First-principles data

1. InGeO₃ (P3̄1m), As substituting for Ge, substitution level 1/6: DFT-r2SCAN calculated maximum bandgap in the neighbourhood of the Fermi energy 1.366 eV, calculated energy of the lowest unoccupied state relative to the highest occupied state 0.000 eV
2. Sr₂Mg₆Sn₃ (P6̄2m): DFT-PBEsol (remark: without LO-TO splitting) highest phonon wavenumber at q = 0 (without LO–TO splitting) 283 cm^-1
3. Cu4In3GaO8 (P2/m), neutral In interstitial, 32-atom cell, from the pure elements: DFT (LDA) (remark: doubtful: it includes the strain energy of another functional's geometry) E_form 1.92 eV
4. YTiPd₆ (Pmm2): MS-PBEl calculated bandgap energy 0.00 eV
5. Ti₂ZnSn (P4/mmm), Al substituting for Sn, substitution level 1/8: DFT-r2SCAN lattice parameter a 4.040 angstrom, c lattice constant 4.135 angstrom, mean distance between the dopant and its 12 nearest neighbours 2.815 angstrom, relative change in mean atomic volume -1.015 %
6. Pt₄CuAl₃ (Fmmm), (1 0 0) surface plane, slab thickness = 5.9 Å: DFT-HSE06 (remark: doubtful: it includes the strain energy of another functional's geometry) surface energy 1.81 J m-2
7. AlN (F-43m), Ag substituting for Al, 1 in 27: DFT-HSE06 (remark: doubtful: the run may have ended in a false, metastable or unconverged electronic or spin state) calculated maximum bandgap in the neighbourhood of the Fermi energy 2.561 eV, calculated energy of the lowest unoccupied state relative to the highest occupied state 0.000 eV [measured: undoped AlN (zincblende, F-43m): band gap = 5.34 eV]
8. TeOSe (P2₁/m), neutral O vacancy, 24-site supercell, all Δμ = 0 relative to the elemental phases: DFT-PBEsol (remark: doubtful: it includes the strain energy of another functional's geometry) E_form 1.90 eV
9. Gd₃Cu₃Sb₄ (I4̄3d): r2SCAN50 (remark: doubtful) calculated maximum bandgap in the neighbourhood of the Fermi energy 2.256 eV, calculated energy of the lowest unoccupied state relative to the highest occupied state 2.256 eV
10. AlB2-type magnesium diboride (P6/mmm), Ti substituting for Mg, substitution level 1/8: DFT (LDA) density of states N(E) averaged over approximately E_F ± 0.4 eV 0.253 states/eV per atom
11. Ca3Zn2Si4 (C2/m): DFT-PBEsol (remark: without LO-TO splitting) highest phonon wavenumber at q = 0 (without LO–TO splitting) 424 cm^-1
12. BaNd2CoO5 (Immm): mTASK maximum atom-resolved spin moment 2.844 μ_B [measured: ordered moment = 3.08 μB (for Co, 1.5 K, neutron powder diffraction)]
13. Pd₂Bi (Cmc2₁): PET-MAD-S 1.6 (machine-learned potential) mean atomic volume 19.2 Å³/atom
14. Ca₃Ir₂Si₄ (C2/m), Sr substituting for Ca (8-fold site), substitution level 1/9: DFT-r2SCAN lattice parameter a 11.15 angstrom, cell length b 4.146 angstrom, c lattice constant 8.041 angstrom, mean distance between the dopant and its 8 nearest neighbours 3.246 angstrom, relative change in mean atomic volume 1.116 %
15. ZrTi₂SnSe₈ (P2/m): r2SCAN+D3(BJ) lattice parameter a 6.060 angstrom, cell length b 7.404 angstrom, c lattice constant 6.424 angstrom, density ρ 5.401 g/cm³, mean nearest-neighbour distance 2.591 angstrom, conventional unit cell angle β 90.44 degrees
16. Cs₂TlTiCl₆ (R3̄), Te substituting for Cl, substitution level 1/18: DFT-PBEsol net magnetic moment of the simulation cell (spin only) 2 μ_B, maximum atom-resolved spin moment 0.728 μ_B